Simulation summary

According to DFT (LDA), Ni3Pd2Cu in P-3m1 (at 3 GPa) has a net spin moment of 0.37 μB per atom.
At the DFT-PBEsol level, Pu2O3 in P-3m1 (+3.6% uniaxial strain along [11-20]) shows a net spin moment of 2.00 μB per atom.
According to DFT (LDA), FeCu in P4/mmm has a net spin moment of 1.17 μB per atom. Measurements on FeCu (alloy, Fm-3m) find a saturation moment per atom of 1.162 μB (0 K, saturation magnetization).
According to DFT-r2SCAN, Cu$_6$Fe$_2$GeS$_8$ in P$\bar{4}$m2 (remark: not the ground state) has a net spin moment of 0.42 μB per atom.
According to rVV10, W2VSnS8 in Imm2 has a net spin moment of 0.09 μB per atom.
According to DFT-PBEsol, Na$_3$MnCl$_5$ in I4/mcm has a net spin moment of 0.56 μB per atom.
According to DFT-r2SCAN, FeTeMoO$_6$ in P2$_1$2$_1$2 (remark: not the ground state) has a net spin moment of 0.44 μB per atom.
At the DFT-PBEsol level, TiCo$_4$Ge$_3$ in I4/mmm shows a net spin moment of 0.34 μB per atom.